First-principles data

formula & space group & case & method & remark & result & observed \\
\hline
InN & - & - & PBE & - & G_Hill 53.00 GPa; Hill Young's modulus EH 138.8 GPa; elastic stiffness coefficient c11 199.3 GPa; elastic stiffness coefficient c12 92.67 GPa; elastic stiffness coefficient c13 75.40 GPa; elastic stiffness coefficient c33 205.4 GPa & C12 104 GPa (wurtzite, 300 K); InN (P63mc): C11 225 GPa (film, grazing-incidence inelastic x-ray scattering), C13 108 GPa (film, grazing-incidence inelastic x-ray scattering), C33 265 GPa (film, grazing-incidence inelastic x-ray scattering) \\
GeSi2C3 & P3m1 & - & PBEsol & - & G_Hill 171.2 GPa; Hill Young's modulus EH 404.4 GPa; elastic stiffness coefficient c11 471.6 GPa; elastic stiffness coefficient c12 98.47 GPa; elastic stiffness coefficient c13 63.16 GPa & - \\
La4MnFe3Si4 & P-4m2 & - & MACE-MPA-0 (machine-learned potential) & - & G_Hill 27.64 GPa; Hill Young's modulus EH 69.87 GPa; elastic stiffness coefficient c11 129.7 GPa; elastic stiffness coefficient c12 31.57 GPa; elastic stiffness coefficient c13 31.39 GPa; elastic stiffness coefficient c33 47.56 GPa & - \\
AlGaP2 & P4/mmm & - & SevenNet-l3i5 (machine-learned potential) & - & G_Hill 43.94 GPa; Hill Young's modulus EH 114.0 GPa; elastic stiffness coefficient c11 149.0 GPa; elastic stiffness coefficient c12 86.42 GPa; elastic stiffness coefficient c13 44.29 GPa; elastic stiffness coefficient c33 193.0 GPa & - \\
Al5P4As & I-4m2 & - & GFN1-xTB (tight binding) & - & G_Hill 36.15 GPa; Hill Young's modulus EH 92.36 GPa; elastic stiffness coefficient c11 125.2 GPa; elastic stiffness coefficient c12 28.80 GPa; elastic stiffness coefficient c13 53.37 GPa; elastic stiffness coefficient c33 100.7 GPa & - \\
Ba2PbBi2 & Cmc21 & - & PET-OMat-S (machine-learned potential) & - & G_Hill 7.81 GPa; Hill Young's modulus EH 20.63 GPa; polycrystalline Poisson's ratio ν (Hill average) 0.321; aggregate compressional wave velocity VP 2.064 km s⁻¹; polycrystalline shear wave velocity 1.059 km s⁻¹; θD from the mean sound velocity 100.9 K & - \\
Ga3InP3Sb & Pmm2 & - & PET-OMAD-S (machine-learned potential) & - & G_Hill 32.54 GPa; Hill Young's modulus EH 83.94 GPa & - \\
wurtzite GaSb & P63mc & - & AM05 & doubtful & G_Hill 29.14 GPa; Hill Young's modulus EH 72.23 GPa; elastic stiffness coefficient c11 91.59 GPa; elastic stiffness coefficient c12 32.17 GPa; elastic stiffness coefficient c13 16.38 GPa; elastic stiffness coefficient c33 102.4 GPa & GaSb (F-43m): shear modulus 34 GPa (polycrystal, 298 K), Young's modulus 85 GPa (polycrystal, 298 K) \\
delta-VN & - & - & MACE-MPA-0 (machine-learned potential) & - & G_Hill 94.00 GPa; Hill Young's modulus EH 254.5 GPa; elastic stiffness coefficient c11 496.6 GPa; elastic stiffness coefficient c12 187.4 GPa; elastic stiffness coefficient c44 66.57 GPa; polycrystalline Poisson's ratio ν (Hill average) 0.354 & shear modulus 142 GPa (NaCl type), Young's modulus 380 GPa (cubic, 298 K); VN (Fm-3m): C11 533 GPa (film, line-focus acoustic microscopy), C12 135 GPa (film, line-focus acoustic microscopy), Poisson's ratio 0.256 (film, VRH average of measured elastic constants); VN (cubic, Fm-3m): C44 132 GPa (epitaxial single-crystal film on MgO(001), 2.6 um thick, SAW velocity directional variation) \\
BaPbZr2O6 & Pmm2 & - & MACE-MPA-0 (machine-learned potential) & - & G_Hill 64.75 GPa; Hill Young's modulus EH 167.9 GPa; polycrystalline Poisson's ratio ν (Hill average) 0.296; aggregate compressional wave velocity VP 5.759 km s⁻¹; polycrystalline shear wave velocity 3.099 km s⁻¹; θD from the mean sound velocity 414.5 K & - \\
SiO2 & P6222 & - & PBE & - & G_Hill 29.62 GPa; Hill Young's modulus EH 82.79 GPa; relative energy vs. the P3121 polymorph 2.22 meV per atom; polycrystalline Poisson's ratio ν (Hill average) 0.398; aggregate compressional wave velocity VP 8.577 km s⁻¹ & shear modulus 41.5 GPa (beta quartz), Young's modulus 99.1 GPa (high quartz, high-temperature phase), Poisson's ratio 0.194 (beta quartz), longitudinal speed of sound 6.964 km/s (β-quartz, single crystal, 1000 K, Hill average from single-crystal constants, resonance) \\
MoTaW2 & P4/mmm & - & EAM (force field) & - & G_Hill 122.8 GPa; Hill Young's modulus EH 319.2 GPa; elastic stiffness coefficient c11 434.2 GPa; elastic stiffness coefficient c12 177.7 GPa; elastic stiffness coefficient c13 188.3 GPa; elastic stiffness coefficient c33 408.5 GPa & - \\
LaTiO2S & P4/mmm & - & MACE-MPA-0 (machine-learned potential) & - & G_Hill 53.09 GPa; Hill Young's modulus EH 142.5 GPa; elastic stiffness coefficient c11 262.2 GPa; elastic stiffness coefficient c12 160.3 GPa; elastic stiffness coefficient c13 76.82 GPa; elastic stiffness coefficient c33 225.1 GPa & - \\
MnPtNi6 & Fm-3m & - & PET-OMat-S (machine-learned potential) & - & G_Hill 90.77 GPa; Hill Young's modulus EH 236.3 GPa; elastic stiffness coefficient c11 269.9 GPa; elastic stiffness coefficient c12 162.9 GPa; elastic stiffness coefficient c44 129.4 GPa; polycrystalline Poisson's ratio ν (Hill average) 0.302 & - \\
CdHgSeTe & P3m1 & - & Stillinger-Weber (force field) & - & G_Hill 20.36 GPa; Hill Young's modulus EH 53.35 GPa; elastic stiffness coefficient c11 74.37 GPa; elastic stiffness coefficient c12 33.23 GPa; elastic stiffness coefficient c13 31.48 GPa; elastic stiffness coefficient c33 80.96 GPa & - \\
PbCdTe2 & R-3m & - & PBEsol & - & G_Hill 20.07 GPa; Hill Young's modulus EH 53.09 GPa; elastic stiffness coefficient c11 75.48 GPa; elastic stiffness coefficient c12 35.29 GPa; elastic stiffness coefficient c13 39.82 GPa; elastic stiffness coefficient c33 68.86 GPa & - \\
BaFe2TiO6 & R3 & - & PET-OMat-S (machine-learned potential) & - & G_Hill 55.51 GPa; Hill Young's modulus EH 146.6 GPa; elastic stiffness coefficient c11 254.9 GPa; elastic stiffness coefficient c12 100.8 GPa; elastic stiffness coefficient c13 74.42 GPa; elastic stiffness coefficient c33 223.0 GPa & - \\
ZnZrSb2 & R3m & - & PET-OMAD-S (machine-learned potential) & - & G_Hill 2.51 GPa; Hill Young's modulus EH 7.39 GPa; elastic stiffness coefficient c11 47.94 GPa; elastic stiffness coefficient c12 44.48 GPa; elastic stiffness coefficient c13 36.75 GPa; elastic stiffness coefficient c33 73.32 GPa & - \\
In2GaSb3 & Imm2 & - & LDA & doubtful & G_Hill 23.45 GPa; Hill Young's modulus EH 60.70 GPa; polycrystalline Poisson's ratio ν (Hill average) 0.294; Vickers hardness HV from an empirical formula 3.541 GPa; aggregate compressional wave velocity VP 3.720 km s⁻¹; polycrystalline shear wave velocity 2.008 km s⁻¹ & - \\
AlNO4 & P3221 & - & PBEsol & - & G_Hill 36.59 GPa; Hill Young's modulus EH 94.84 GPa; elastic stiffness coefficient c11 104.9 GPa; elastic stiffness coefficient c12 50.07 GPa; elastic stiffness coefficient c13 51.50 GPa & - \\
Mo2SeTe3 & P3m1 & - & PBE+D3(BJ) & - & G_Hill 39.66 GPa; Hill Young's modulus EH 94.13 GPa; elastic stiffness coefficient c11 146.3 GPa; elastic stiffness coefficient c12 32.01 GPa; elastic stiffness coefficient c13 15.26 GPa & - \\
Ru8GeSi7 & R3 & - & SevenNet-l3i5 (machine-learned potential) & - & G_Hill 54.28 GPa; Hill Young's modulus EH 142.4 GPa; elastic stiffness coefficient c11 228.7 GPa; elastic stiffness coefficient c12 87.24 GPa; elastic stiffness coefficient c13 63.52 GPa; elastic stiffness coefficient c33 247.2 GPa & - \\
Fe3Ni3O8 & Imm2 & - & MACE-MPA-0 (machine-learned potential) & - & G_Hill 64.72 GPa; Hill Young's modulus EH 170.3 GPa; polycrystalline Poisson's ratio ν (Hill average) 0.316; aggregate compressional wave velocity VP 6.871 km s⁻¹; polycrystalline shear wave velocity 3.563 km s⁻¹; θD from the mean sound velocity 534.3 K & - \\
Na2GaAlO4 & Pc & - & SevenNet-0 (machine-learned potential) & - & G_Hill 36.25 GPa; Hill Young's modulus EH 93.61 GPa & - \\
GaLuO3 & R3 & - & PET-MAD-S 1.6 (machine-learned potential) & - & G_Hill 65.27 GPa; Hill Young's modulus EH 171.5 GPa; elastic stiffness coefficient c11 315.3 GPa; elastic stiffness coefficient c12 126.2 GPa; elastic stiffness coefficient c13 78.79 GPa; elastic stiffness coefficient c33 219.1 GPa & - \\
TiNb2N3 & P-3m1 & - & PET-OMAD-S (machine-learned potential) & - & G_Hill 135.6 GPa; Hill Young's modulus EH 351.7 GPa; elastic stiffness coefficient c11 457.2 GPa; elastic stiffness coefficient c12 157.2 GPa; elastic stiffness coefficient c13 240.1 GPa; elastic stiffness coefficient c33 409.6 GPa & - \\
MnFe2Pd3 & P4/mmm & - & PET-OMat-S (machine-learned potential) & - & G_Hill 62.81 GPa; Hill Young's modulus EH 161.0 GPa; elastic stiffness coefficient c11 221.9 GPa; elastic stiffness coefficient c12 39.57 GPa; elastic stiffness coefficient c13 101.2 GPa; elastic stiffness coefficient c33 181.1 GPa & - \\
Cu5NiSn2 & Pmm2 & - & MACE-MPA-0 (machine-learned potential) & - & G_Hill 39.52 GPa; Hill Young's modulus EH 106.6 GPa & - \\
Y3AlO6 & Cm & - & MACE-MPA-0+D3(BJ) (machine-learned potential) & - & G_Hill 47.63 GPa; Hill Young's modulus EH 121.0 GPa; polycrystalline Poisson's ratio ν (Hill average) 0.270; aggregate compressional wave velocity VP 5.774 km s⁻¹; polycrystalline shear wave velocity 3.239 km s⁻¹; θD from the mean sound velocity 442.6 K & - \\
V3CrO8 & C2/m & - & PET-OMat-S (machine-learned potential) & - & G_Hill 103.5 GPa; Hill Young's modulus EH 266.1 GPa; polycrystalline Poisson's ratio ν (Hill average) 0.286; aggregate compressional wave velocity VP 8.778 km s⁻¹; polycrystalline shear wave velocity 4.808 km s⁻¹; θD from the mean sound velocity 733.9 K & - \\
hexagonal WO3 & P6/mmm & - & r2SCAN & - & G_Hill 121.3 GPa; Hill Young's modulus EH 301.2 GPa; polycrystalline Poisson's ratio ν (Hill average) 0.241; aggregate compressional wave velocity VP 7.462 km s⁻¹; polycrystalline shear wave velocity 4.358 km s⁻¹ & - \\
RbSn2AsBr2 & P-6m2 & at the lattice parameters of RbPb2AsBr2 & PET-OMat-S (machine-learned potential) & - & G_Hill 9.05 GPa; Hill Young's modulus EH 23.76 GPa; elastic stiffness coefficient c11 30.08 GPa; elastic stiffness coefficient c12 16.12 GPa; elastic stiffness coefficient c13 13.28 GPa; elastic stiffness coefficient c33 46.72 GPa & - \\